DFT results

1. rock-salt ZrN [Fm-3m]: PBEsol electrical resistivity at 300 K 11.3 μΩ cm [experiment: resistivity = 13.5 μΩ cm (298 K, conductivity)]
2. hcp Hf: r2SCAN electrical resistivity at 300 K 27.3 μΩ cm [experiment: resistivity = 30.6 μΩ cm (295 K)]
3. L12 Ni3Ge, under an applied pressure of 12 GPa: PBEsol (remark: doubtful) electrical resistivity at 300 K 31.0 μΩ cm
4. CaF2-type NiSi2, under an applied pressure of 4 GPa: PBEsol electrical resistivity at 300 K 11.0 μΩ cm [experiment: NiSi2 (Fm-3m) at ambient pressure: resistivity = 50 μΩ cm (295 K)]